DFT results

Q: What does PBE give for tetragonal La2CuAl (P4/mmm, #123) (-0.5% [001] uniaxial strain)?
A: The unit cell dimension a is 3.675 Å, the lattice constant c is 7.693 Å, the crystallographic density Dx is 5.888 g/cm^3, the mean nearest-neighbour distance is 3.213 Å, the shortest La–neighbor distance in the first coordination shell is 3.192 Å and the maximum first-shell La–neighbour separation r_max is 3.983 Å.

Task: estimate the MACE-MPA-0 (machine-learned potential) result for Fe7W (Im-3m).
Answer: softest optical mode frequency at q = 0 (negative if unstable) 129.4 1/cm

Task: estimate the non-SCC DFTB+LJ (tight binding) result for a 2D slab of moly disulfide (MoS2) (biaxial in-plane strain ε = +2%).
Answer: calculated band gap 0.8 eV

Q: What does LDA give for CdI2-type iron dibromide (P-3m1, #164) (+1% [11-20] uniaxial strain)?
A: The near-Fermi-level density of states (DOS, window half-width ≈ 0.2 eV) is 0.849 states/eV per atom, the mean carrier speed at the Fermi energy is 1.250 10⁵ m/s, the spin polarization near EF is -99.90 %, the maximum spin magnetic moment on a single atom is 3.313 Bohr magnetons, the E_strained − E_unstrained is 0.606 meV per atom and the applied uniaxial stress (σ > 0 for tension) is 0.633 GPa.
Measurements on unstrained FeBr2 (CdI2-type, P-3m1) find an ordered moment of 4.4 μB (for Fe).

Q: What does LDA give for tetragonal InLiO (P4/mmm, #123) (+1% biaxial strain parallel to (001))?
A: The near-Fermi-level density of states (DOS, window half-width ≈ 0.2 eV) is 0.153 states/eV per atom, the E_strained − E_unstrained is 1.404 meV per atom and the avg. in-plane stress (+ = tension) is 1.688 GPa.

Q: What does SevenNet-l3i5 (machine-learned potential) give for S (P3121) (remark: doubtful: it relaxed to a cell whose proportions differ from the given one's by over 8%)?
A: The mean atomic volume is 32 A^3/atom.
Measurements on S (Fddd) find a volume of 25.32 Å³/atom (diffraction).

Q: What does PBE give for a 2D slab of carbon (C) (uniaxial strain of +1.5% parallel to the shortest primitive vector)?
A: The mean nearest-neighbour distance is 1.423 Å, the thickness d from the bottommost to the topmost atom is 0.000 Å, the shortest C–neighbor distance in the first coordination shell is 1.423 Å, the maximum first-shell C–neighbour separation r_max is 1.437 Å and the in-plane lateral strain is -0.259 %.

Task: estimate the SCAN result for ZB indium monoarsenide.
Answer: bulk elastic modulus 58 GPa
Experimentally, InAs (F-43m) has a bulk modulus of 57.9 GPa (zincblende).

Q: What does r²SCAN+rVV10 give for tetragonal Co4HfZrSi4 (P4/mmm, #123) (+3.6% [110] uniaxial strain)?
A: The near-Fermi-level density of states (DOS, window half-width ≈ 0.2 eV) is 0.571 states/eV per atom.

Task: estimate the PBE result for Zn4AlVO8 (P2/m).
Answer: electron effective mass m* 0.88 m0

Task: estimate the PET-OMat-S (machine-learned potential) result for monoclinic Co6Pd (C2/m, #12) (-2% biaxial strain parallel to (100)).
Answer: mean atomic volume 11 A^3/atom

Task: estimate the PBE result for fcc platinum.
Answer: mean atomic volume 16 A^3/atom
As measured, Pt (Fm-3m) has a volume of 15.08 Å³/atom (diffraction).